According to DFT-HSE06, a Ge-on-Al substitution (next to 6 Al, 3 Hf and 3 Nb) in trigonal Al2C2Hf3Nb (space group P3m1) (1 in 8) has a density of states within about 0.4 eV of the Fermi energy of 0.235 states/eV per atom.
According to DFT-PBEsol, a neutral Be vacancy (12-fold site) in rhombohedral Be17Zr2 (space group R-3m) (38-atom cell) has a density of states within about 0.4 eV of the Fermi energy of 0.194 states/eV per atom.
At the vdW-DF2 level, a (1 1 0)-oriented surface of tetragonal MoRh4Zr5 (space group P4/mmm) (9.3 Å film) (remark: doubtful: it includes the strain energy of another functional's geometry) shows a surface energy γ of 1.47 J/m2.
At the DFT-r2SCAN level, Ga substituting for As in Ti4As3 (space group I-43d) (1 in 12) shows a density of states within about 0.4 eV of the Fermi energy of 0.701 states/eV per atom.
According to RS-DDH, tetragonal Cu2I4Zn (space group P-42m) has a computed widest gap in the density of states around EF of 3.071 eV and a computed energy of the lowest unoccupied state relative to the highest occupied state of 3.071 eV. In experiments on Cu2I4Zn (I-42m), the band gap is 3.1 eV (film, optical absorption).
At the SOGGA level, a S-on-P substitution in hexagonal C2InNb4P (space group P-6m2) (1 in 4) shows a density of states within about 0.4 eV of the Fermi energy of 0.397 states/eV per atom.
According to DFT-PBEsol, a (10-10)-oriented surface of hexagonal In3Mg3NiRh2 (space group P-62m) (13.1 Å film) has a work function Φ of 4.15 eV.
According to DFT-HSE06, a (10-10)-oriented surface of hexagonal AsHf2NiP (space group P63/mmc) (13.0 Å film) has a work function Φ of 3.88 eV.